Calculated properties

Compound, Symmetry, Case, experiment, Theory, Remark, Result
V2MoO5, P2/c, -, -, r²SCAN+U, -, formation enthalpy -2.29 eV/atom
Ba₂YBiO₆, C2/m, -, Ba2YBiO6 (Fm-3m): volume = 15.73 Å³/atom (diffraction), r²SCAN+rVV10, -, volume 15.7 Å³/atom
rutile HfO₂, -, -, HfO2 (phase not stated): band gap = 5.8 eV (approximate value), HSE06 hybrid DFT, -, calculated band gap 5.63 eV
TiV₂O₄, P-3m1, -, -, r²SCAN+U, -, volume 11.7 Å³/atom
Th₃IrH₄O₄ (100), Amm2, -, -, r2SCAN meta-GGA, -, surface energy 0.71 J/m²
Mg₁₀Mn₉FeGe₁₀O₄₀, R-3m, -, -, r²SCAN+U, -, ρ_calc 4.84 g/cm^3; formation energy ΔEcp relative to the most competing phases 9 meV per atom
Ba2SrFeN3, R-3, -, -, r2SCAN meta-GGA, -, largest site-resolved magnetic moment 1.60 μ_B; FM stabilisation energy against the most favourable competing order -35 meV per magnetic atom
Fe3RhGe4, R3, -, -, r2SCAN meta-GGA, -, ρ_calc 8.69 g/cm^3; formation energy ΔEcp relative to the most competing phases 140 meV per atom; cohesive energy 4.41 eV/atom; DOS at the Fermi level 0.41 per eV per atom
Pd7RhSe4S4, P-4, -, -, r2SCAN meta-GGA, -, G 29 GPa; tensile modulus 79 GPa
Nb₃C₂N, P6₃/mmc, -, -, r2SCAN meta-GGA, -, ρ_calc 7.82 g/cm^3; formation energy ΔEcp relative to the most competing phases 72 meV per atom; cohesive energy 7.36 eV/atom; DOS at the Fermi level 0.41 per eV per atom
BaMg₃O₄, P6₃/mmc, -, -, r2SCAN meta-GGA, -, calculated min. direct gap 3.39 eV
Ti₂RhCu₂Ge₂Si₂, Pnma, spin-unpolarized, -, r2SCAN meta-GGA, -, volume 14.6 Å³/atom
(H₃O)LiSO₄ (100), Pna2₁, -, -, r2SCAN meta-GGA, -, valence band maximum below the vacuum level 7.61 eV
BaCu₃SbO₅, C2/c, -, -, r2SCAN meta-GGA, -, ρ_calc 5.55 g/cm^3; formation energy ΔEcp relative to the most competing phases 36 meV per atom; cohesive energy 4.49 eV/atom
Lu4O5, P-3, -, -, r2SCAN meta-GGA, -, ρ_calc 9.60 g/cm^3; formation energy ΔEcp relative to the most competing phases 87 meV per atom; cohesive energy 6.99 eV/atom; DOS at the Fermi level 0.09 per eV per atom
Cs₁₀CrO₅(N₃)₅F (100), P1, spin-unpolarized, -, r²SCAN+rVV10, perhaps lowered by a distortion, surface energy 0.30 J/m²